First-principles data

We ran HSE06 hybrid DFT on the (0001) face of β-tin nitride (film 3.4 angstroms in thickness) and found that its ionization potential (IP) is 6.9 eV. Measurements on Sn3N4 (Fd-3m) find an ionisation energy of 5.9 eV (film). We ran PBE+D3(BJ) on the (010) face of monoclinic AlBNP [No. 8] (film 7.7 angstroms in thickness) and found that its ionization potential (IP) is 4.5 eV. We ran r2SCAN meta-GGA on the (100) face of monoclinic Sn7S2Se5 [No. 12] (film 8.4 angstroms in thickness) (remark: doubtful: it includes the strain energy of another functional's geometry) and found that its surface energy per unit area is 0.2 J m-2. We ran LAK on substitutional indium on the aluminum site in beta-nickel monoaluminide (1 out of 16) (remark: doubtful: the cell isn't fully relaxed) and found that its average DOS within approximately ±0.4 eV of the Fermi level is 0.442 states/eV per atom. We ran SevenNet-l3i5 (machine-learned potential) on a neutral vacancy on the oxygen sublattice (next to 1 Pb and 3 Sn) in orthorhombic SnPbO2 [No. 25] (24-atom cell, μ_i = μ_i(pure element)) (remark: doubtful: it includes the strain energy of another functional's geometry) and found that its defect formation enthalpy ΔH_f is 3.5 eV. When an atomically thin sheet of rhombohedral bismuth selenide [No. 166] (3-layer-thick film) is calculated with HSE06 hybrid DFT, the ionization potential (IP) is 5.8 eV. When the (10-10) face of alpha-nickel(II) sulfide [No. 194] (film 11.9 angstroms in thickness) is calculated with r2SCAN meta-GGA (remark: doubtful: it includes the strain energy of another functional's geometry), the surface energy per unit area is 0.6 J m-2. When the (11-20) face of rhombohedral NiCoSi4 [No. 166] (film 7.5 angstroms in thickness) is calculated with revPBE, the average DOS within approximately ±0.2 eV of the Fermi level is 0.378 states/eV per atom. When Mg2AgZn [Fm-3m] is calculated with r2SCAN meta-GGA, the average DOS within approximately ±0.4 eV of the Fermi level is 0.248 states/eV per atom. We ran WC on an atomically thin sheet of MnCdBr3Cl (remark: doubtful: it includes the strain energy of another functional's geometry) and found that its ΔE_mix vs. isostructural 2D CdMnCl4 and 2D CdMnBr4 is 1.517 meV per atom. When the (010) face of orthorhombic TiZrHf2O8 [No. 35] (film 10.2 angstroms in thickness) is calculated with DFT (PBE), the EA is 5.3 eV. When an atomically thin sheet of rhombohedral antimony trisulfide [No. 166] (2-layer-thick film) is calculated with optB88-vdW, the ionization potential (IP) is 5.9 eV.